DFT results

formula & symmetry & case & functional & remark & result & lab value \\
\hline
2H-CuAlO$_2$ (10$\bar{1}$0) & - & - & r²SCAN+rVV10 & - & VBM depth below vacuum 4.84 eV & - \\
rhombohedral GeTe & - & - & r²SCANh & - & calculated min. direct gap 1.20 eV; theoretical density 5.92 g/cm³; energy above the lowest-energy combination of other phases 45 meV atom⁻¹ & density = 6.19 g/cm³ (298 K) \\
monoclinic Bi5 Te1 Y6 (1 3 1) & C2/m & - & r²SCAN+rVV10 & - & electron work function 3.61 eV & - \\
triclinic Au1 Ca7 O16 & P1 & - & GGA-PBEsol & - & bulk elastic modulus 92 GPa & - \\
AlSiP3 & Pnma & - & r²SCAN+rVV10 & - & bulk elastic modulus 94 GPa & - \\
Sr4Al6O13 & I-43m & start: r²SCAN, carriers: electrons & G₀W₀@r²SCAN & - & electron effective mass m* from single-shot GW along the axis of smallest mass 0.41 m_e; G0W0 electron effective mass along the heaviest direction 0.41 m_e; assured electron density-of-states effective mass (G0W0) 0.40 m_e; G0W0 Fermi surface complexity factor for electrons 1; assured Fermi surface complexity factor for electrons from G0W0 1 & - \\
trigonal Al1 H1 Si1 Sr1 (0001) & P3m1 & - & r²SCAN & may be polar & γ$_{surf}$ 0.80 J m⁻² & - \\
orthorhombic Ge1 O4 Zn2 (2 1 0) & Pnma & - & r²SCAN+rVV10 & - & E$_{vac}$ − E$_{CBM}$ (semilocal DFT) 5.19 eV; semilocal IP 7.84 eV & - \\
Nb & - & - & r²SCAN+rVV10 & - & theoretical density 8.64 g/cm³; energy above the lowest-energy combination of other phases 0 meV atom⁻¹; E$_{coh}$ 6.77 eV atom⁻¹; DOS(E$_F$) 1.40 per eV per atom & density = 8.58 g/cm³ (bcc, 293 K, X-ray diffraction), cohesive energy = 721.3 kJ/mol (atomization enthalpy at 298 K) \\
orthorhombic Bi1 Ca2 Na3 O6 & Fddd & - & the study of doping limits (r²SCAN, against HSE06's band edges) & - & n-type Fermi-level limit below E$_C$ 0.32 eV; Fermi-level limit for hole doping, measured upward from the top of the valence band 1.51 eV & - \\
Ca5Ga2As6 & Pbam & interstitial H & the study of a defect (r²SCAN+rVV10, against HSE06's band edges) & - & mid-gap defect formation energy in the most favourable chemical-potential limit 1.33 eV & - \\
rhombohedral Au17 La2 (10$\bar{1}$1) & R$\bar{3}$m & - & r²SCAN & - & adsorption energy E$_{ads}$ of H at the r2SCAN level 0.035 eV; energy of adsorption of CO (r²SCAN meta-GGA) -0.65 eV; r2SCAN adsorption energy of H relative to that of CO 0.68 eV & - \\
rhombohedral Ba24 Ge1 Nb15 O64 & R3m & - & r²SCAN & - & calculated bandgap energy 0.00 eV & - \\
rock-salt TiN & Fm-3m & (100) surface & BEEF-vdW, on RPBE's structures & - & ΔE$_{ads}$ of H* (DFT, BEEF-vdW) 0.37 eV & - \\
AgHg2GaSe4 & I-42m & (001) surface & r²SCAN+rVV10 & - & γ$_{surf}$ 0.26 J m⁻² & - \\
trigonal Ba1 Cu2 Ge1 S4 & P3$_1$21 & - & HSEsol & - & calculated bandgap energy 2.49 eV & band gap = 2.49 eV (UV-vis diffuse reflectance) \\
hexagonal Ir1 Nb1 Zn1 (30$\bar{3}$2) & P$\bar{6}$2m & - & r²SCAN & - & γ$_{surf}$ 2.17 J m⁻² & - \\
beta-Pt$_2$Si & - & - & r²SCAN & - & shear modulus μ 32 GPa; modulus of elasticity 92 GPa & - \\
hexagonal Ca1 P1 & P$\bar{6}$2m & - & HSE06+D3 & - & magnetization M 0.00 μB per atom & - \\
monoclinic ordered Sr$_2$MnGe$_{1.75}$Si$_{0.25}$OS$_6$ & Cm & - & HSE06 & - & calculated bandgap energy 3.52 eV & - \\
tetragonal Cd1 Pd2 Y5 & I4/mcm & - & r²SCAN & - & shear modulus μ 13 GPa; modulus of elasticity 36 GPa & - \\
orthorhombic Ge1 Hf1 (2 1 0) & Pnma & slab: large & r²SCAN & - & energy of adsorption of OH (r²SCAN meta-GGA) -1.34 eV & - \\
orthorhombic As1 Dy2 Fe1 O7 & Imma & - & r²SCAN+U & 4f moments left out & largest site-resolved magnetic moment 3.99 Bohr magnetons; magnetization 0.00 T; energetic preference for ferromagnetism over the lowest-lying alternative ordering -62 meV per magnetic atom & - \\
tetragonal Ga3 K2 & I4/mmm & - & r²SCAN+rVV10 & - & shear modulus μ 22 GPa; modulus of elasticity 52 GPa & - \\
orthorhombic ordered Ba$_{0.5}$Ca$_{0.5}$Ga$_2$O$_4$ & Imm2 & - & r²SCAN & - & enthalpy of formation -2.47 eV atom⁻¹ & - \\
monoclinic Bi4 Cs5 (4 0 $\bar{1}$) & C2/m & - & r²SCAN+rVV10 & - & γ$_{surf}$ 0.25 J m⁻² & - \\
YMgIr & Pnma & - & HSE06 & - & calculated bandgap energy 0.00 eV & - \\
cubic O6 Sc3 Y1 & Ia$\bar{3}$ & - & r²SCAN+rVV10 & - & shear modulus μ 80 GPa; modulus of elasticity 208 GPa & - \\
monoclinic As1 Cr1 Na1 O5 & C2/c & - & r²SCAN & - & elongation of the equilibrium morphology 1.13; degree of flatness of the equilibrium particle shape 1.302; area fraction of the dominant facet family in the Wulff shape 29 %; area-weighted mean surface energy from the Wulff construction 0.77 J m⁻²; ΔE$_f$ (5 nm particle) -1.792 eV atom⁻¹; sphericity of the equilibrium crystal shape 0.90 & - \\
tetragonal Co5 Pt4 & I4/mmm & - & r²SCAN & - & lowest antisite pair formation energy 0.22 eV & - \\
monoclinic Ge2 La2 Mn2 N1 & C2/m & - & r²SCAN & - & V/N 19.6 Å³/atom & - \\
chalcopyrite CdSnAs$_2$ & I$\bar{4}$2d & - & r²SCAN+rVV10 & - & elongation of the equilibrium morphology 1.02; degree of flatness of the equilibrium particle shape 1; area-weighted mean surface energy from the Wulff construction 0.71 J m⁻²; ΔE$_f$ (5 nm particle) -0.026 eV atom⁻¹; sphericity of the equilibrium crystal shape 0.97; A({001})/A$_{total}$ from the Wulff construction 2 % & - \\